First-principles data

- Ba$_{2}$CrNbO$_{6}$ (Fm$\bar{3}$m), -1.6% axial strain in the [111] direction: HSE06 (remark: not the ground state) magnetic moment per atom 0.30 μB per atom
- PuCo2 (Fd-3m): PBEsol+SOC (remark: doubtful: the run may have ended in a false, metastable or unconverged electronic or spin state) magnetic moment per atom 0.00 μB per atom
- Ni$_{5}$Sn (R32), spin-polarized, FM: PBEsol magnetic moment per atom 0.03 μB per atom
- Zr$_{2}$VS$_{2}$Se$_{4}$ (P3m1): HSE03 magnetic moment per atom 0.13 μB per atom
- Sr$_{2}$LaFe$_{3}$O$_{9}$ (P$\bar{3}$m1): vdW-DF-cx magnetic moment per atom 0.67 μB per atom
- CoPtF$_{6}$ (P$\bar{3}$1c): r²SCAN+rVV10 magnetic moment per atom 0.38 μB per atom
- NaVCoP2 (I-4m2): r2SCAN magnetic moment per atom 0.38 μB per atom
- SmScSi (I4/mmm), biaxially strained by +1.2% in the (100) plane: PBEsol magnetic moment per atom 2.02 μB per atom
- KCoBr$_{3}$ (P6$_{3}$/mmc), spin-polarized, FM: rMGGAC magnetic moment per atom 0.60 μB per atom
- Cr3NiP4 (P-1): PBEsol (remark: not the ground state) magnetic moment per atom 0.23 μB per atom
- Mn$_{2}$Co$_{3}$Pt$_{4}$Ni$_{3}$ (P2/m), biaxially strained by +3% in the (001) plane: r2SCAN magnetic moment per atom 1.43 μB per atom
- Mn$_{2}$CoSi (F$\bar{4}$3m): r2SCAN magnetic moment per atom 2.10 μB per atom
- Co$_{7}$In (Fm$\bar{3}$m), P = 2.5 GPa: LDA magnetic moment per atom 1.18 μB per atom
- MnBiAsO5 (P-1): SCAN+rVV10 magnetic moment per atom 0.00 μB per atom
- SrCuMg2F8 (Cmmm): HSE06 magnetic moment per atom 0.08 μB per atom
- CoPd$_{3}$ (P4/nmm): BEEF-vdW magnetic moment per atom 0.62 μB per atom [lab value: CoPd3 (alloy, Fm-3m): saturation moment per atom 0.85 μB (magnetic induction)]
- HfZrCo$_{2}$Au$_{2}$Zn$_{2}$ (P$\bar{4}$m2): PBEsol magnetic moment per atom 0.20 μB per atom
- tetragonal rutile VO$_{2}$, +2.25% shear, axes [110] and [001]: HSE06 magnetic moment per atom 0.33 μB per atom
- Mn$_{3}$Ag$_{11}$ (C2/m): PBEsol magnetic moment per atom 0.88 μB per atom
- BaCrF$_{6}$ (R$\bar{3}$m), (10$\bar{1}$0)-layered antiferromagnetic order: SOGGA magnetic moment per atom 0.00 μB per atom
- La2Co4SiGeN2 (Amm2), spins ferromagnetic: BEEF-vdW magnetic moment per atom 0.18 μB per atom
- VCd$_{3}$ (Pm$\bar{3}$m): BEEF-vdW (remark: not the ground state) magnetic moment per atom 0.76 μB per atom
- RbCrTe$_{2}$O$_{8}$ (P$\bar{3}$): HSE06 magnetic moment per atom 0.25 μB per atom
- ScIrCoSn (F-43m): HSE06 magnetic moment per atom 0.27 μB per atom
- Cu2ZnVS4 (I-4): HSE06 magnetic moment per atom 0.12 μB per atom
- Fe$_{6}$Cu$_{3}$PdNi$_{2}$ (P4/mmm), under biaxial strain of -2.25% in the (001) plane, other dimensions fixed: PBEsol magnetic moment per atom 1.40 μB per atom
- IrCo2Pt2 (P4/n): BEEF-vdW magnetic moment per atom 0.92 μB per atom
- Au4MnSe4 (I-42m): r2SCAN magnetic moment per atom 0.44 μB per atom
- BaPbMnO$_{4}$ (I4mm): r2SCAN magnetic moment per atom 0.00 μB per atom
- Cu$_{2}$MnSiS$_{3}$Se (Cm), same cell size and shape as Cu$_{2}$CdSiS$_{3}$Se: PBEsol magnetic moment per atom 0.62 μB per atom
- Fe2WCSn (P4/mmm), -1% biaxial strain in the (001) plane: mBEEF magnetic moment per atom 0.75 μB per atom
- Ni$_{2}$SiO$_{4}$ spinel, biaxially strained by +1% in the (001) plane: PBEsol magnetic moment per atom 0.57 μB per atom